First-principles data

With DFT (PBEsol), we obtain for a neutral copper interstitial defect in hexagonal La2O3 (La-rich limit, 30-atom supercell) a defect formation enthalpy ΔHf of 4.13 eV.
With DFT (PBE), we obtain for ScLaSi (I4/mmm, #139) a length of lattice vector a of 4.340 Å, a c of 16.11 Å, a D_calc of 4.637 g/cc, a ⟨dNN⟩ of 2.994 Å and a minimum interatomic distance of 2.885 Å. When it is measured, c = 16.051 Å (300 K, neutron powder diffraction).
Calculations on the (1 1 0) CdSm surface (Pm-3m, #221) (slab thickness = 5.5 Å) with DFT (PBE) yield a DOS within ~0.2 eV of EF of 4.299 states/eV per atom, a near-EF spin polarization of 80.40 % and a max. atomic spin moment ms of 5.627 μB.
Calculations on the (1 1 0) CuNiO4 surface (Imma, #74) (slab thickness = 6.0 Å) with DFT (PBE) yield a magnetic moment per atom of 0.16 Bohr magnetons per atom.
Calculations on a nanosheet of SbAsO4 (P21/m, #11) (1-layer-thick film) with rev-vdW-DF2 yield an electron affinity (EA) of 3.46 eV.
Calculations on the (0 1 0) surface of brookite (TiO2) (slab thickness = 4.6 Å) with DFT (LDA) yield a calculated Eg (direct) of 3.336 eV. Experimentally, bulk TiO2 (brookite, Pbca) has a band gap of 3.0 eV.
Calculations on a chlorine atom occupying a nitrogen lattice site (next to 4 Hf and 2 Zr) in ZrHfN2 (Pmma, #51) (on 1 of 16 sublattice sites) with DFT (PBE) (remark: doubtful: it includes the strain energy of another functional's geometry) yield a substitutional energy of 4.18 eV.
Calculations on a barium atom occupying a cesium lattice site in Cs2SeBr6 (Fm-3m, #225) (on 1 of 8 sublattice sites) with DFT (PBE) yield a calculated maximum gap around the Fermi energy of 1.698 eV and a calculated gap between the highest occupied and lowest unoccupied levels of 0.000 eV.
With WC, we obtain for the (11-20) surface of wurtzite ZnTe (P63mc) (8.7 Å film) an electron affinity (EA) of 3.48 eV. In the lab, ZnTe (cubic, F-43m) shows an electron affinity of 3.5 eV.
With DFT (LDA), we obtain for Al6As4SbP (C222, #21) (remark: doubtful) a conduction-band effective mass of 0.25 m0.
Calculations on a nanosheet of Sb4SSe2Te3 (Cm, #8) (number of layers: 2) with HSE06@PBE (remark: doubtful) yield an ionization potential (IP) of 4.69 eV.
With DFT (PBE), we obtain for Au3Co (Pm-3m, #221) (remark: not the ground state) a magnetic moment per atom of 0.46 Bohr magnetons per atom.